DFT results

Q: What does hybrid DFT (HSE06) give for scheelite-type YVO4 in I41/a?
A: The calculated E$_{gap}$ is 4.40 eV.
When YVO4 (zircon, I41/amd) is measured, the band gap is 3.8 eV (single crystal, optical absorption and reflectance).

Q: What does DFT (r2SCAN) give for TaCoP in Pnma?
A: The calculated E$_{gap}$ is 0.00 eV.

Task: estimate the hybrid DFT (HSE06) result for LiMnO$_{3}$ in C2/m.
Answer: calculated E$_{gap}$ 2.48 eV

Q: What does r2SCANh give for In$_{3}$Hf$_{4}$Ta$_{3}$O$_{20}$ in P-1?
A: The calculated E$_{gap}$ is 5.23 eV.

Q: What does an optimally tuned hybrid with spin-orbit coupling give for RbKNb$_{2}$O$_{6}$ in Cm?
A: The calculated E$_{gap}$ is 4.24 eV.

Q: What does hybrid DFT (HSE06) give for GaTeBr in Pnnm?
A: The calculated E$_{gap}$ is 2.92 eV.

Task: estimate the DFT (r2SCAN) result for Mn2TiGe in Fm-3m.
Answer: calculated E$_{gap}$ 0.00 eV

Task: estimate the DFT (r2SCAN) result for Hg$_{2}$SnF$_{6}$ in R-3.
Answer: calculated E$_{gap}$ 3.02 eV

Task: estimate the DFT (r2SCAN) result for CaZrN$_{2}$ in R-3m (spin polarization neglected).
Answer: calculated E$_{gap}$ 0.83 eV

Q: What does hybrid DFT (HSE06) give for Bi$_{2}$AlS$_{2}$Cl$_{5}$ in P-1?
A: The calculated E$_{gap}$ is 2.40 eV.

Task: estimate the DFT (r2SCAN) result for Cs$_{2}$RbAu$_{3}$ in Immm.
Answer: calculated E$_{gap}$ 1.45 eV

Task: estimate the hybrid DFT (HSE06) result for sulvanite copper tantalum telluride.
Answer: calculated E$_{gap}$ 1.86 eV

Q: What does DD-r2SCANH with spin-orbit coupling give for baddeleyite-type niobium oxynitride?
A: The calculated E$_{gap}$ is 2.72 eV.
When NbON (P21/c) is measured, the band gap is 2.1 eV (film).

Task: estimate the hybrid DFT (HSE06) result for BeHCl in P2$_{1}$/c.
Answer: calculated E$_{gap}$ 6.51 eV

Task: estimate the hybrid DFT (HSE06) result for TlBa$_{2}$NbO$_{6}$ in R-3.
Answer: calculated E$_{gap}$ 3.71 eV

Task: estimate the r2SCAN+U result for CdBeCrF4 in P4/n.
Answer: calculated E$_{gap}$ 2.12 eV